First-principles data

According to WC, V4AlSe8 (F-43m, No. 216) (at the lattice parameters of V4AlS8) has an electronic density of states near the Fermi level (within about 0.4 eV) of 0.686 states/eV per atom and a maximum atom-resolved spin moment of 0.000 Bohr magnetons.
At the DFT (PBEsol) level, Ca8Sb4OH2 (I4/mmm, No. 139) shows an electron effective mass m* of 0.69 m0.
At the DFT (PBE) level, cubic strontium titanate (Pm-3m, No. 221) ([001] axis strained by +1.5%, remaining dimensions unchanged) shows a lowest optical-branch frequency at the BZ center (negative for an imaginary mode) of -199.3 cm-1 and a direction-averaged optical dielectric constant of 6.369. Measurements on unstrained SrTiO3 (perovskite, Pm-3m) find an electronic permittivity of 5.2.
At the PBE0 level, Cu2O (cuprous oxide) (Pn-3m, No. 224) (+0.75% isotropic strain within the (001) plane) shows a computed VBM–CBM gap of 2.8 eV. Experiment gives unstrained Cu2O (Pn-3m) a band gap of 2.17 eV (300 K, direct).
At the DFT (r2SCAN) level, HfTi3N4 (C2/m) (-1% biaxial strain in the (100) plane) shows a longest N bond length in the first coordination shell of 2.207 angstrom and a relative change in the (100) interplanar spacing of 0.723 %.
At the DFT (LDA) level, Ru2PtNi (P3m1, No. 156) (-1% isotropic strain within the (0001) plane) (remark: doubtful: the average over energy may be far from the value at the Fermi level itself, and can even change the other way) shows an electronic density of states near the Fermi level (within about 0.2 eV) of 1.294 states/eV per atom.
At the SCAN level, CdCu5 (P6/mmm) shows an average volume per atom of 13 Å^3/atom.
At the DFT (PBE) level, GaAl3O6 (Cm, No. 8) (uniaxial strain ε = +1% along [100]) shows a longest O bond length in the first coordination shell of 2.083 angstrom and an avg. transverse strain εT of -0.278 %.
According to DFT (r2SCAN), wurtzite CdS (P63mc) has a computed Eg (direct) of 1.702 eV. Experimentally, CdS (P63mc) has a band gap of 2.42 eV (wurtzite, at Γ).
According to DFT (PBEsol), Cu4In3AlO8 (P2/m, No. 10) has an electron effective mass m* of 0.50 m0.
According to DFT (PBE), CaZn2N2 (P-3m1, No. 164) (at the lattice parameters of SrZn2N2) has a computed VBM–CBM gap of 0.2 eV. In experiments on unstrained CaZn2N2 (trigonal, isostructural to CaMg2N2, P-3m1), the band gap is 1.98 eV (ceramic, 10 K, photoluminescence).
At the MACE-MPA-0 (machine-learned potential) level, Sc2O2S (scandium oxysulfide) (I4/mmm, No. 139) shows an average volume per atom of 14 Å^3/atom. As measured, Sc2O2S (P63/mmc) has a volume of 13.43 Å³/atom (diffraction).
At the optB88-vdW level, LiCuH2 (I-42d, No. 122) (remark: doubtful: it includes the strain energy of another functional's geometry) shows an E_form of -0.2 eV atom⁻¹.
At the MACE-MPA-0+D3(BJ) (machine-learned potential) level, trigonal tellurium ([11-20] axis strained by +1.5%, remaining dimensions unchanged) (remark: doubtful: it relaxed to a cell whose proportions differ from the given one's by over 8%) shows a strain energy of 1.273 meV/atom and a tension-positive uniaxial stress of 0.865 GPa.
According to SevenNet-0 (machine-learned potential), a nanosheet of HfSSe (uniaxial Δa/a0 = +1.6%, with a the shortest lattice vector) has a strain energy of 1.649 meV/atom and a uniaxial stress as force per unit width (positive for tension) of 0.818 N/m.
According to DFT (PBE), rock salt lanthanum monosulfide (Fm-3m, No. 225) (+1% isotropic strain within the (001) plane) has an average volume per atom of 26 Å^3/atom. In the lab, unstrained LaS (Fm-3m) shows a volume of 25.08 Å³/atom (diffraction).
At the DFT (LDA) level, MgCdGe2O4 (P4mm, No. 99) shows an electron effective mass m* of 0.50 m0.
According to GFN1-xTB (tight binding), Ga6AlP3As4 (R3m, No. 160) (uniaxial strain ε = +3% along [11-20]) has a strain energy of 5.266 meV/atom and a tension-positive uniaxial stress of 2.397 GPa.
According to DFT (PBE), NaCuO (I4/mmm, No. 139) (uniaxial strain ε = +1.5% along [100]) has an average volume per atom of 16 Å^3/atom. In experiments on unstrained NaCuO (I4/mmm), the volume is 15.27 Å³/atom (diffraction).
According to DFT (PBEsol), YAu3 (Pm-3m, No. 221) has an average volume per atom of 20 Å^3/atom.
According to DFT (LDA), Cu2CoSnSe4 (copper cobalt tin selenide) (C2, No. 5) has a maximum atom-resolved spin moment of 1.863 Bohr magnetons.
At the GFN1-xTB (tight binding) level, InGa3O6 (Cm) (at 6 GPa) shows an average volume per atom of 12 Å^3/atom.
According to SevenNet-l3i5 (machine-learned potential), a nanosheet of GeSSe (biaxial in-plane strain ε = +1%) has a strain energy of 2.017 meV/atom and a mean in-plane stress (σxx + σyy)/2 (negative in compression) of 0.855 N/m.
At the DFT (PBEsol) level, ScNbNi2 (Pm) (+1.2% uniaxial strain along [100]) shows an electronic density of states near the Fermi level (within about 0.2 eV) of 0.768 states/eV per atom, a mean magnitude of the group velocity on the Fermi surface of 1.998 10⁵ m/s, a strain energy of 0.553 meV/atom and a tension-positive uniaxial stress of 0.872 GPa.
At the DFT (PBE) level, GaLuO3 (C2/m, No. 12) shows a harmonic mean of the directional hole effective masses of 2.401 m0.
At the DFT (PBEsol) level, Hf5ZrN6 (C2/m, No. 12) shows a lattice parameter a of 5.513 angstrom, a unit-cell edge length b of 9.554 angstrom, a cell length c of 5.510 angstrom, a volumetric mass density of 12.96 g cm⁻³, a mean nearest-neighbour (NN) spacing of 2.230 angstrom and a β angle of the conventional unit cell of 109.5 °.
At the SevenNet-l3i5 (machine-learned potential) level, Fe4N (tetrairon nitride) (Pm-3m, No. 221) shows an E_form of -0.1 eV atom⁻¹. Experiment gives it a formation enthalpy of -11.09 kJ/mol (298 K).
At the DFT (PBEsol) level, HfWO5 (Pm, No. 6) (+3% biaxial (100) strain at constant perpendicular cell length) shows a mean nearest-neighbour (NN) spacing of 1.921 angstrom, a shortest bond length from W to its first coordination sphere of 1.802 angstrom and a longest W bond length in the first coordination shell of 2.047 angstrom.
According to DFT (PBE), CdZn3S4 (P3m1, No. 156) has an average volume per atom of 22 Å^3/atom.
According to DFT (LDA), TiCo2Bi (Fm-3m, No. 225) has an average volume per atom of 14 Å^3/atom.
At the DFT (PBEsol) level, ZrNbCrN3 (Imm2) (-2.25% biaxial strain in the (001) plane) shows a lattice parameter a of 3.005 angstrom, a unit-cell edge length b of 4.298 angstrom, a cell length c of 9.367 angstrom, a volumetric mass density of 7.636 g cm⁻³, a mean nearest-neighbour (NN) spacing of 2.104 angstrom and a shortest bond length from Nb to its first coordination sphere of 2.121 angstrom.
At the BLYP level, NiSnN2 (P3m1, No. 156) shows an electronic density of states near the Fermi level (within about 0.2 eV) of 0.646 states/eV per atom and a mean magnitude of the group velocity on the Fermi surface of 2.839 10⁵ m/s.